## CGaTa2 MAX phase, -2% biaxial strain in the (0001) plane
BLYP results
electronic density of states near the Fermi level (within about 0.2 eV): 0.413 states/eV per atom
strain-induced change in total energy: 9.258 meV per atom
average in-plane stress (tensile positive): -5.223 GPa

## NbWZr2S8 in P3m1
HSE06+D3(BJ) results
electronic density of states near the Fermi level (within about 0.4 eV): 0.224 states/eV per atom

## IrY3 in Cmcm, at 8 GPa
HSE results
calculated band gap: 0.00 eV
expt.: IrY3 (Pnma) at ambient pressure: band gap 0 eV (metallic, no gap)

## ordered RbO2I0.25Cl0.75 in Imm2, -1% uniaxial strain along [010]
r²SCAN results
average electron effective mass: 0.92 m_e

## B7NP6 in I-4m2, +1.5% biaxial strain in the (001) plane
GFN1-xTB (tight binding) results
direction-averaged hole mass m_h (harmonic mean): 0.299 m_e
strain-induced change in total energy: 5.426 meV per atom
average in-plane stress (tensile positive): 5.124 GPa

## ordered AlAs0.25Sb0.75 in R3m
GGA-PBEsol results
remark: without LO-TO splitting
maximum zone-center phonon frequency (no LO-TO splitting): 353 cm⁻¹

## chalcopyrite copper aluminium diselenide, +1.5% biaxial strain in the (100) plane
HSE results
average electron effective mass: 0.16 m_e

## TbPtC2 in Amm2
GGA-PBEsol results
ΔE_f: -0.30 eV/atom